Computed values

With LDA, we obtain for InFeO3 (P63/mmc, no. 194) a volume per atom of 10.8 Å³/atom. In the lab, InFeO3 (P63/mmc) shows a volume of 11.67 Å³/atom (296 K, diffraction). Calculations on FePt2Ni (P4/mmm, no. 123) (shear strain of +2.25% between the [100] and [001] directions) with LDA yield a magnetic moment per atom of 1.14 Bohr magnetons per atom. Calculations on LiBiI4 (Imma, no. 74) with r2SCAN yield a calculated smallest direct gap of 2.155 eV. Calculations on GdO (R3m, no. 160) with PBEsol yield a volume per atom of 18.7 Å³/atom. Calculations on BaCoF4 (Cmc21, no. 36) (-0.5% (001) biaxial strain) with LDA yield a magnetic moment per atom of 0.50 Bohr magnetons per atom. Calculations on HfZrV2Si2Ge2 (Pmm2) (-0.75% uniaxial strain along [001]) with PBEsol yield a volume per atom of 15.8 Å³/atom. With PET-MAD-S 1.6 (machine-learned potential), we obtain for LuIn2Ge (P4/mmm, no. 123) (remark: without LO-TO splitting) a highest Γ-point phonon frequency of 155 cm⁻¹. With PBE, we obtain for TiSiC2 (R3m, no. 160) (uniaxially strained by +1.6% along [0001]) (remark: doubtful) a direction-averaged hole mass mh (harmonic mean) of 1.461 m_e. With MACE-MPA-0 (machine-learned potential), we obtain for HfVC (Pnma) (remark: without LO-TO splitting) a highest Γ-point phonon frequency of 515 cm⁻¹. With rSCAN, we obtain for PdAuSn8 (C222, no. 21) (+0.8% (010) biaxial strain) a D(E) averaged from about 0.2 eV below to about 0.2 eV above EF of 0.362 states/eV per atom and a direction-averaged in-plane stress σip (positive for tension) of 0.762 GPa. Calculations on InGa3Al2N6 (P3m1) with SCAN yield an average electron effective mass of 0.21 m_e. With PBE, we obtain for Ba4HfSn3O12 (Im-3m, no. 229) a calculated energy gap of 1.94 eV. Calculations on ordered ZnTe0.75S0.25 (Cm, no. 8) with LDA yield a calculated smallest direct gap of 0.600 eV. Calculations on V6AlAs (Pm-3, no. 200) with LDA yield a D(E) averaged from about 0.2 eV below to about 0.2 eV above EF of 1.504 states/eV per atom. With r2SCAN+D3(BJ), we obtain for In2GaSe2S2 (P3m1, no. 156) (P = 4 GPa) a relative volume variation of -7.928 %. With PBE, we obtain for Hf2VTaSi4 (Pmmm, no. 47) a formation energy of -0.31 eV/atom.